{"compound": "orthorhombic Fe14 Ga1 Ge1", "space_group": "Cmmm", "method": "r2SCAN", "V/N [Å3/atom]": 12.0}
{"compound": "In4Br7", "space_group": "R-3m", "method": "r2SCAN+rVV10", "V/N [Å3/atom]": 34.2, "experimental value": "volume = 35.09 Å³/atom (diffraction)"}